Computed values

WCu2Pt (P4/mmm)
functional: DFT-PBEsol
remark: doubtful
density: 15.51 g cm⁻³

AuCu3-type ScPd₃
functional: DFT-PBEsol
density: 9.858 g cm⁻³
average nearest-neighbor distance ⟨d_NN⟩: 2.789 angstrom
lattice parameter a: 3.944 angstrom
mean Sc-site bond distance (CN = 12): 2.789 angstrom
experimental value: a = 3.969 Å (diffraction)

N1 Na1 Se3 (R-3c)
functional: DFT-PBEsol
density: 3.524 g cm⁻³
average nearest-neighbor distance ⟨d_NN⟩: 2.075 angstrom
lattice parameter a: 5.722 angstrom
c: 27.31 angstrom
average first-shell bond length around the Se site: 1.846 angstrom

rock-salt LiI, -2% uniaxial strain parallel to [001]
functional: DFT-PBEsol
density: 4.374 g cm⁻³
average nearest-neighbor distance ⟨d_NN⟩: 2.891 angstrom
d_min(I–first shell): 2.891 angstrom
d_max from I to its first coordination shell: 2.964 angstrom
⟨ε_⊥⟩: 0.480 %
experimental value: unstrained LiI (cubic, Fm-3m): density = 4.08 g/cm³

sulvanite-type Cu₃NbSe₄
functional: DFT-PBEsol
density: 5.683 g cm⁻³
average nearest-neighbor distance ⟨d_NN⟩: 2.432 angstrom
lattice parameter a: 5.595 angstrom
mean Se-site bond distance (CN = 4): 2.434 angstrom
experimental value: a = 5.654 Å (powder)

Cl1 H1 Na2 (P4/mmm)
functional: DFT-PBEsol
density: 1.772 g cm⁻³
average nearest-neighbor distance ⟨d_NN⟩: 2.681 angstrom
mean Cl–neighbor distance (6 nearest neighbors): 2.683 angstrom
mean H–neighbor distance (6 nearest neighbors): 2.683 angstrom

antifluorite K2Se (Fm-3m)
functional: DFT-PBEsol
density: 2.387 g cm⁻³
average nearest-neighbor distance ⟨d_NN⟩: 3.287 angstrom
lattice parameter a: 7.590 angstrom
mean Se-site bond distance (CN = 8): 3.287 angstrom
experimental value: density = 2.29 g/cm³, a = 7.676 Å (diffraction)

cubic ZrN
functional: DFT-PBEsol
density: 7.409 g cm⁻³
average nearest-neighbor distance ⟨d_NN⟩: 2.276 angstrom
lattice parameter a: 4.552 angstrom
mean Zr–neighbor distance (6 nearest neighbors): 2.276 angstrom
experimental value: density = 7.3 g/cm³ (cubic, 293 K), a = 4.56 Å (cubic, 298 K)

ordered Ga₀.₅In₀.₅N (R3m)
functional: DFT-PBEsol
density: 6.582 g cm⁻³
average nearest-neighbor distance ⟨d_NN⟩: 1.992 angstrom
lattice parameter a: 3.350 angstrom
c: 16.55 angstrom
mean In-site bond distance (CN = 4): 2.122 angstrom

A15 V₃Si (Pm-3n)
functional: DFT-PBEsol
density: 5.971 g cm⁻³
average nearest-neighbor distance ⟨d_NN⟩: 2.394 angstrom
lattice parameter a: 4.651 angstrom
mean V-site bond distance (CN = 14): 2.703 angstrom
experimental value: density = 5.7 g/cm³ (A15), a = 4.725 Å (Cr3Si type)

Cs2AgPCl6 (Fm-3m)
functional: DFT-r2SCAN
density: 3.754 g cm⁻³
average nearest-neighbor distance ⟨d_NN⟩: 2.706 angstrom
lattice parameter a: 10.30 angstrom
mean P-site bond distance (CN = 6): 2.437 angstrom

N2 Sc1 Zr1 (P4/mmm)
functional: DFT-PBEsol
density: 5.941 g cm⁻³
average nearest-neighbor distance ⟨d_NN⟩: 2.252 angstrom
mean Zr–neighbor distance (6 nearest neighbors): 2.255 angstrom
mean Sc–neighbor distance (6 nearest neighbors): 2.255 angstrom